revPBE run on hexagonal diamond Si (space group P63/mmc), -2.25% biaxial strain in the (0001) plane finished: theoretical energy gap = 0.53 eV; vs expt.: unstrained Si (4-layer polytype, P63/mmc): band gap 1.2 eV (optical transmission)
AM05 run on rubidium manganese selenide Rb₂MnSe₂ (space group #72), +2.4% (100) biaxial strain, out-of-plane dimension fixed finished: theoretical energy gap = 1.23 eV
HSE06@PBE run on tin disulfide (SnS₂) (space group #227), +1% (001) biaxial strain finished: theoretical energy gap = 1.97 eV; vs expt.: unstrained SnS2 (P-3m1): band gap 2.17 eV
HSE run on Mg2ZrTiS6 (space group R3) finished: theoretical energy gap = 2.00 eV
HSE06@PBE run on sodium lanthanum lead oxide NaLaPb₂O₆ (space group #121) finished: theoretical energy gap = 0.81 eV
HSE06@PBE run on AlBAs₂ (space group #24), -1% [001] uniaxial strain finished: theoretical energy gap = 1.45 eV
HSE06@PBE run on sinoite (disilicon dinitride oxide), +1.2% (010) biaxial strain finished: theoretical energy gap = 6.29 eV
mBJ run on Al2AsBi (space group P3m1), on the lattice of Al2AsSb finished: theoretical energy gap = 0.41 eV
HSE06@PBE run on KMgCO3F (space group P-6m2) finished: theoretical energy gap = 5.51 eV
LDA run on In₃B₃N₅As (space group #156) finished: theoretical energy gap = 0.00 eV
HSE run on ordered Hf₀.₅Ti₀.₅O₂ (space group #119), +1.5% (110) biaxial strain finished: theoretical energy gap = 3.82 eV; vs expt.: Hf0.5Ti0.5O2 (orthorhombic, Pbcn): optical gap 3.42 eV (nanostructure, nanocrystalline sputtered film, allowed indirect transition, optical transmission)
HSE06@PBE run on GeSiN₂O (space group #4), +1% [010] uniaxial strain finished: theoretical energy gap = 5.17 eV